First-principles data

rev-vdW-DF2 gives Al4 C1 Cl6 O1 [R3m] a formation enthalpy of -1.04 eV/atom.
PET-OMat-S (machine-learned potential) gives Mg8 S1 Se7 [P3m1] a volume of 26.4 A^3/atom.
Experiment gives unstrained CoFe (phase not stated) a band gap of 0 eV (metallic, no gap). r²SCAN predicts that B2 CoFe [Pm-3m] (+1.5% isotropic strain within the (110) plane) has a calculated E_gap of 0.00 eV.
SevenNet-0 (machine-learned potential) predicts that MgBeCd4Se6 [P3m1] has a volume of 27.3 A^3/atom.
MACE-MPA-0 (machine-learned potential) gives Cu1 Ru5 W2 [Amm2] a formation enthalpy of 0.04 eV/atom.
PBEsol gives Sb2AlP2As [I4/mmm] a mass per unit volume of 5.522 g/cm^3, a mean nearest-neighbour distance of 2.668 Å, a cell parameter a of 3.868 Å, a c of 16.38 Å and an average distance from the Sb site to its 6 nearest neighbors of 2.759 Å.
rev-vdW-DF2 gives Co1 Fe1 Se1 [P-3m1] a calculated E_gap of 0.00 eV.
In the lab, unstrained SrCuO2 (Cmcm) shows a band gap of 1.42 eV (single crystal, 300 K, polarized absorption). HSE06 predicts that SrCuO2 [Cmcm] (+2.25% shear strain between [001] and [100]) has a calculated E_gap of 0.00 eV.
r²SCAN gives Al2 Ge1 Sn5 Ti4 [Cm] a volume of 19.1 A^3/atom.
r²SCAN gives In1 Mn1 Rh2 [P4/mmm] (-2% isotropic strain within the (001) plane) an ε_⊥ (normal to the (001) plane) of 2.208 %.
HSE06 predicts that Bi9 Cd4 Sr9 [Pbam] (+1% isotropic strain within the (010) plane) has an average DOS within approximately ±0.4 eV of the Fermi level of 0.245 states/eV per atom, an elastic strain energy of 1.323 meV atom⁻¹ and an average in-plane stress (tensile positive) of 0.580 GPa.
In experiments on Ga1 Hf1 Rh1 (P-62m), a = 7.237, c = 3.296 Å (Fe2P type). r²SCAN gives Ga1 Hf1 Rh1 [P-62m] a cell parameter a of 7.279 Å, a c of 3.238 Å, a mass per unit volume of 11.77 g/cm^3 and a mean nearest-neighbour distance of 2.661 Å.
AM05 gives Li1 Ni2 [Pnma] (same cell size and shape as MgNi2) a magnetization M of 0.31 μ_B/atom.
LDA gives Fe2 Ni3 Pd3 [Pmmm] (remark: without LO-TO splitting) a highest phonon wavenumber at q = 0 (without LO–TO splitting) of 263 cm^-1.
PBEsol+DMFT gives Co8 Mn4 Pb3 Sn1 [Pm-3m] (+0.8% uniaxial deformation along [001]) a max. long-lived d moment (PM state) of 3.623 μ_B and a highest instantaneous on-site magnetic moment of the d electrons of 3.755 μ_B.
BEEF-vdW gives Li1 Nb1 Pt2 [P4/mmm] (-1% isotropic strain within the (001) plane) a volume of 14.8 A^3/atom.